## ordered In₀.₅Ga₀.₅O (space group #155)
r²SCAN+rVV10 results
E_form: -1.56 eV atom⁻¹

## Sn3 Sr1 (space group #166)
DFT-r2SCAN results
bulk modulus B0: 29 GPa

## Lu15ScO16Se8 (space group Cm)
r²SCANh results
calculated band gap: 3.07 eV

## Pt1 Rh1 Sr4 (space group #15)
DFT-r2SCAN results
net spin moment: 0.00 μB per atom

## Al14 Mg3 O24 (space group #8)
DD-RSH-CAM results
calculated band gap: 8.58 eV

## As3 Dy1 Ni4 (space group #123)
DFT-r2SCAN results
theoretical density: 8.71 g cm⁻³
energy relative to competing phases: 81 meV per atom
electronic density of states at the Fermi level N(EF): 0.58 per eV per atom

## Co1 O32 Zr15 (space group #1)
PBE0 results
calculated band gap: 2.81 eV

## Sm5TlGa2 (space group I4/mcm), (112) surface
DFT-r2SCAN results
specific surface energy: 1.02 J/m2

## Ba6 Fe4 La2 O15 (space group #9)
r²SCAN+U results
theoretical density: 5.94 g cm⁻³
energy relative to competing phases: -13 meV per atom

## sodium yttrium bromide (space group #14)
r²SCAN+rVV10 results
theoretical density: 3.69 g cm⁻³
energy relative to competing phases: 7 meV per atom
cohesive energy Ec: 3.59 eV atom⁻¹

## dihafnium nitride (space group #136), (111) surface
BEEF-vdW, on RPBE's structures results
energy of adsorption Ead of hydrogen at the BEEF-vdW level: -1.13 eV

## Cd1 Cu2 S3 Se1 Sn1 (space group #8)
DFT-r2SCAN results
theoretical density: 5.04 g cm⁻³
energy relative to competing phases: 18 meV per atom
cohesive energy Ec: 3.43 eV atom⁻¹

## strontium plumbate (space group #2)
DFT-r2SCAN results
E_form: -1.82 eV atom⁻¹
expt.: SrPbO3 (Pnma): formation enthalpy -949.4 kJ/mol (powder, 298.15 K, isoperibol solution calorimetry in 6M HCl)

## Cu1 Ga1 S1 Te1 (space group #24), (110) surface
HSE06, as a correction to r²SCAN+rVV10 results
HSE06 ionisation potential (IP): 5.45 eV
electron affinity χ calculated with HSE06: 4.10 eV

## Cu1 Dy1 Pt1 Sc1 (space group #26)
DFT-r2SCAN results
bulk modulus B0: 100 GPa

## 3R-molybdenum disulphide (space group #160)
r²SCAN+rVV10 results
bulk modulus B0: 58 GPa
expt.: bulk modulus 49 GPa (3-layer polytype, powder, 300 K, synchrotron X-ray diffraction)

## spinel cadmium indium sulfide, (100) surface
r²SCAN+rVV10 results
specific surface energy: 0.68 J/m2

## Fe3NiN (space group Pm-3m)
r²SCAN+rVV10 results
maximum local moment m_max: 2.56 Bohr magnetons
μ_0M_s: 1.95 T
absolute spin polarisation at the Fermi level: 71 %
energetic preference for ferromagnetism over the lowest-lying alternative ordering: 104 meV per magnetic atom
expt.: saturation moment per atom 1.43 μB (powder)

## La2 O5 Zn2 (space group #9), (010) surface
DFT-r2SCAN results
specific surface energy: 0.88 J/m2

## K1 O5 Ta1 Ti1 (space group #62), (001) surface
DFT-r2SCAN results
IP: 6.21 eV

## Cu2In2Te3S (space group C2)
r²SCAN+rVV10 results
shear modulus μ: 23 GPa
E-modulus: 60 GPa

## Ac1 Mg6 Zn4 (space group #187)
DFT-r2SCAN results
shear modulus μ: 35 GPa
E-modulus: 86 GPa

## MgMnO₃ ilmenite
HSE06, of the electrons alone, at long wavelengths results
optical index n: 2.208
birefringence magnitude: 0.334

## In3 Pt12 Ta1 (space group #123)
DFT-r2SCAN results
volume per atom: 16.0 Å³ per atom

## Ba5 O15 Ta4 (space group #164)
r²SCAN+rVV10 results
net spin moment: 0.00 μB per atom

## nickel orthotellurate (space group #146)
DFT-r2SCAN results
theoretical density: 6.42 g cm⁻³
energy relative to competing phases: -35 meV per atom
cohesive energy Ec: 4.50 eV atom⁻¹

## OsSbS (space group P21/c)
r²SCAN+rVV10 results
theoretical density: 10.30 g cm⁻³
energy relative to competing phases: -51 meV per atom
cohesive energy Ec: 5.17 eV atom⁻¹
expt.: density 10.35 g/cm³ (arsenopyrite type, 298 K, X-ray density)

## As2 Ca1 Pd3 (space group #12), (201) surface
DFT-r2SCAN results
specific surface energy: 0.98 J/m2

## Al16 As31 Ga16 N1 (space group #42)
r²SCANh results
calculated band gap including spin-orbit coupling: 1.38 eV
theoretical density: 4.54 g cm⁻³
energy relative to competing phases: 46 meV per atom

## Mo1 N4 Sc3 (space group #13)
DFT-HSE06 results
volume per atom: 10.8 Å³ per atom

## Ni4Ga3Ge (space group R3)
DFT-r2SCAN results
theoretical density: 8.73 g cm⁻³
energy relative to competing phases: 12 meV per atom
cohesive energy Ec: 4.23 eV atom⁻¹
electronic density of states at the Fermi level N(EF): 0.24 per eV per atom

## Ir1 Nd1 Si3 (space group #107)
DFT-r2SCAN results
remark: 4f moments left out
net spin moment: 0.00 μB per atom